First-principles data

BaPbCdO2Br2 (Cm) | r2SCAN | lowest optical phonon at the zone centre (negative if imaginary): 54.21 cm⁻¹
wolframite-type scandium tantalate, -2% [100] uniaxial strain | r²SCAN+D3(BJ) | static dielectric constant: 21.7
K2CaCdSb2 (P-4m2) | r2SCAN | volume: 34.8 Å³ per atom
Ti3C2 (C2/m) | PBEsol | volume: 11.8 Å³ per atom
Ga7AlS8 (P3m1) | B1WC | calculated smallest direct gap: 2.721 eV
CdAl4Sb4Te (R3m) | optB86b-vdW | hole mass (harmonic mean over directions): 0.182 m_e
AuSn (Pm-3m) | MACE-MPA-0 (machine-learned potential) | formation energy: -0.06 eV per atom [measured: AuSn (NiAs type, P63/mmc): formation enthalpy = -30.1 kJ/mol, or -0.156 eV/atom (298 K)]
MgZrZn (P4/nmm) | N12 | bulk modulus: 75 GPa
hexagonal zinc sulfide, under an applied pressure of 4 GPa | r2SCAN | volume: 18.7 Å³ per atom [measured: ZnS (P63mc) at ambient pressure: volume = 19.81 Å³/atom (diffraction)]
Na2LaAgI6 (P-3m1) | PBEsol (remark: without LO-TO splitting) | highest zone-center phonon frequency: 159 cm⁻¹
BeCN2 (I-4m2) | RPA@r²SCAN | formation energy: -0.47 eV per atom
K2S2O5 (P2_1/m), -1.5% equibiaxial strain in (001) | HSE06 | lowest optical phonon at the zone centre (negative if imaginary): 45.32 cm⁻¹
cubic perovskite CsVF3 | r²SCAN+D3(BJ) | volume: 15.3 Å³ per atom
Fr2AuScBr2Cl4 (I4/mmm) | TASK | hole mass (harmonic mean over directions): 1.004 m_e
CuCdAlTe3 (Cm) | r2SCAN (remark: doubtful) | mean electronic relative permittivity: 8.445 | long-wavelength refractive index (mean over directions): 2.906
GaAl6As5Sb2 (R3m) | PET-MAD-S 1.6 (machine-learned potential) | lowest optical phonon at the zone centre (negative if imaginary): 35.32 cm⁻¹ | mean lattice thermal conductivity at 300 K: 27.71 W/(m K) | lattice thermal conductivity across the c axis at 300 K: 33.23 W/(m K) | lattice thermal conductivity along the c axis at 300 K: 16.67 W/(m K) | mean lattice thermal conductivity at 300 K with a single isotope of each element: 28.04 W/(m K)
CsFeF6 (R-3m) | PBEsol (remark: doubtful) | hole mass (harmonic mean over directions): 5.454 m_e
CaSbO2Cl (P2_1/m), +1% equibiaxial strain in (001) | DD-r²SCANH+SOC | calculated smallest direct gap: 6.019 eV
Hg2GeSiAs4 (I-4), +2% uniaxial strain along [001], other dimensions held | HSE06 | calculated band gap: 0.00 eV
In3TaS4 (I-43m) | EV93 (remark: doubtful) | hole mass (harmonic mean over directions): 3.196 m_e
AlBN2 (P-4m2), at 2.5 GPa | LDA | calculated band gap: 3.00 eV
Cl (P21/c) | HSE06+D3 (remark: doubtful: it relaxed to a cell whose proportions differ from the given one's by over 8%) | calculated band gap: 4.37 eV
SnSiGe2 (R3m), at 0.5 GPa | PBEsol | density of states within about 0.2 eV of the Fermi level: 0.057 states/eV per atom
Ba4Se3Te (Pmmm) | PBEsol | mean electronic relative permittivity: 5.716 | long-wavelength refractive index (mean over directions): 2.391
AuZn5 (P-62m), -1% equibiaxial strain in (0001) | r2SCAN (remark: without LO-TO splitting) | highest zone-center phonon frequency: 203 cm⁻¹
LaOsSi3 (I4mm) | optPBE-vdW | volume: 18.8 Å³ per atom
Ag2HfWO6 (R-3) | AM05 | calculated band gap: 1.49 eV
MgCdZnO3 (P3m1) | PBEsol on HSE06 bands with spin–orbit coupling | electron mobility at 300 K (mean over directions): 195.7 cm²/(V s) | electron mobility at 300 K (in the basal plane): 177.1 cm²/(V s) | electron mobility at 300 K (along c): 233.0 cm²/(V s) | electron mobility at 300 K (along the stress): 177.1 cm²/(V s) | electron mobility at 300 K (across the stress, on average): 205.1 cm²/(V s)
silver aluminum sulfide (P3m1), +2.25% shear deformation between [0001] and [11-20] | HSE06 | calculated smallest direct gap: 2.943 eV | energy relative to the unstrained cell: 0.643 meV/atom | shear stress: 0.495 GPa [measured: unstrained AgAlS2 (I-42d): band gap = 3.13 eV (single crystal, room-temperature gap)]
Al2GeSe (I-42d), +2% equibiaxial strain in (001) | PBEsol | lowest optical phonon at the zone centre (negative if imaginary): 81.87 cm⁻¹
Sn5Si3 (Pm) | PBEsol (remark: without LO-TO splitting) | highest zone-center phonon frequency: 338 cm⁻¹
CaAgCuSi2 (I-4m2) | PBEsol | volume: 17.2 Å³ per atom